wurtzite ZnS in P63mc, +1.5% biaxial strain in the (10-10) plane, other dimensions held
functional: SCAN
mean electron effective mass: 0.19 m_e
experiment: unstrained ZnS (P63mc): electron mass 0.28 m_e (experimental value quoted from Madelung's 1992 compilation)